Neutral Va_Nb (site 1 of 2) in monoclinic CaNb2O8Zr (C2) (24-atom supercell) was studied in PBE, where its avg. 1NN radial relaxation around the defect (+ outward, − inward) equals 0.223 Å and its maximum atomic displacement in the host lattice equals 0.428 Å. the monoclinic Cd3O4Zn(010) surface (C2/m) (slab thickness = 4.9 Å) was studied in r2SCAN0+D4 (remark: doubtful: the step to a band edge, which was taken from another method's bands, may not hold here), where its conduction band minimum below the vacuum level equals 4.28 eV. the AlAs(110) surface (slab thickness = 10.0 Å) was studied in HSEsol, where its calculated direct band gap equals 1.917 eV. Measurements on bulk AlAs (zincblende, F-43m) find a smallest direct gap of 3.02 eV (300 K). the monoclinic MgO2Zn(010) surface (Cm) (slab thickness = 4.9 Å) was studied in r2SCAN, where its surface energy σ equals 1.41 J m⁻². CoAl (R-3m) was studied in PBEsol, where its average volume per atom equals 12.0 Å³/atom. A sheet of monoclinic BiSbTe3 (P21/m) (thickness 1 layer) was studied in PBE+D3(BJ), where its cleavage energy equals 0.45 J m⁻². Within r2SCAN, the (0001) surface of omega-Zr (P6/mmm) (5.2 Å film) is found to have a work function Φ of 3.75 eV. Measurements on Zr (P63/mmc) find a work function of 4.05 eV (thermionic). Within HSE06@PBE, the t-O2Zr(101) surface (slab thickness = 8.8 Å) is found to have an IP of 7.98 eV. Within PBE, the orthorhombic MoSi6W2(110) surface (Fmmm) (slab thickness = 5.9 Å) is found to have a work function Φ of 4.70 eV. Within PBE, TaNbC2 (P-6m2) is found to have a mean density of states in a window of roughly ±0.2 eV centred on E_F of 0.450 states/eV per atom and a mean Fermi velocity ⟨v_F⟩ of 5.915 10⁵ m/s. the B20 NiSi(001) surface (P213) (slab thickness = 4.5 Å) was studied in r2SCAN (remark: doubtful: it includes the strain energy of another functional's geometry), where its surface energy σ equals 1.07 J m⁻². A sheet of HfZr2S6 (C2/m) (1 layer) was studied in PBE+D3(BJ), where its IP equals 6.38 eV. Within PBEsol+D3(BJ), monoclinic AlAs3Ga2In2P2 (Cm) (remark: doubtful: it includes the strain energy of another functional's geometry) is found to have an energy of mixing ΔE_mix (reference states: In2Ga2AlP5 and In2Ga2AlAs5, both in space group Cm) of 5.920 meV/atom. the monoclinic AlAsPTl(010) surface (Pm) (slab thickness = 14.6 Å) was studied in LDA, where its IP equals 5.25 eV. Within MACE-MPA-0 (machine-learned potential), neutral Va_O in tetragonal Ag2O (P42/nnm) (+1.5% biaxial (001) strain, 24-atom supercell, Ag-rich conditions) is found to have an energy of formation of 0.55 eV. the rhombohedral Al2S3(10-10) surface (R-3c) (slab thickness = 3.5 Å) was studied in LDA, where its surface energy σ equals 0.51 J m⁻². A sheet of Zn2GeP2Cl2 (C2) (1 layer) was studied in HSE06@PBE (remark: doubtful), where its IP equals 5.36 eV. A (111) film of FeNi3 (≈8 Å thick, Ni → Co substitution at the outermost Ni sites) was studied in PBE, where its magnetic moment equals 1.55 μB/atom. the fcc Ru(110) surface (slab thickness = 8.1 Å) was studied in PBEsol, where its calculated energy gap equals 0.00 eV. Experiment gives bulk Ru (P63/mmc) a band gap of 0 eV (a metal, no gap). Na_Mg in cubic H6Mg2Os (Fm-3m) (1 of 16 replaced) was studied in PBEsol, where its total magnetization of the cell equals 1 Bohr magnetons and its maximum spin magnetic moment on a single atom equals 0.170 Bohr magnetons. the trigonal CGa2O(11-20) surface (P3m1) (slab thickness = 5.0 Å) was studied in PBEsol, where its surface energy σ equals 1.35 J m⁻². tetragonal NiRuSi4 (P4/mmm) was studied in PBEsol, where its bulk modulus B equals 170 GPa. Within PBE, the CrB-type BNi(001) surface (slab thickness = 10.4 Å) (remark: doubtful: it includes the strain energy of another functional's geometry) is found to have a surface energy σ of 2.44 J m⁻². InAlO3 (R3c) was studied in PBEsol, where its single-crystal elastic constant C33 equals 251.0 GPa, its single-crystal elastic constant C44 equals 93.61 GPa, its maximum phonon frequency at Γ (simulation cell) equals 676.4 1/cm, its Hill-averaged Poisson ratio equals 0.263, its polycrystalline P-wave velocity equals 7.164 km s⁻¹ and its shear sound speed (polycrystalline) equals 4.061 km s⁻¹. Within PBE+D3(BJ), S_Se (site 4 of 6) in monoclinic HfSe3TaTe (Pm) (1 of 12 replaced) is found to have a substitution energy E_sub of -0.55 eV. the orthorhombic InN3ScY(010) surface (Imm2) (slab thickness = 9.4 Å) was studied in r2SCAN, where its mean nearest-neighbour distance equals 2.277 Å, its separation of the film's two opposite outermost atomic planes equals 7.131 Å and its shortest interatomic distance equals 2.208 Å. A sheet of monoclinic Mo2S3Se (P2/m) (thickness 1 layer) was studied in r2SCAN, where its directional harmonic mean hole mass ⟨1/m_h*⟩⁻¹ equals 0.593 mₑ. Within PBEsol, the tetragonal Mg3O5Zn2(110) surface (I4/mmm) (slab thickness = 6.4 Å) is found to have a conduction band minimum below the vacuum level of 2.99 eV. Within HSE06, trigonal BeSSe2Zn2 (P3m1) is found to have a calculated direct band gap of 3.078 eV. InSb was studied in PBE+D2 (remark: doubtful: it includes the strain energy of another functional's geometry), where its formation energy from the elements equals 0.20 eV per atom. In experiments on InSb (F-43m), the formation enthalpy is -30.5 kJ/mol (298.15 K). Within PBEsol, monoclinic NaSb (P21/c) is found to have an average volume per atom of 29.1 Å³/atom. As measured, it has a volume of 29.80 Å³/atom (diffraction). tetragonal AlBr4Cl2Cs2In (I4/mmm) was studied in MACE-MPA-0 (machine-learned potential), where its average volume per atom equals 36.5 Å³/atom.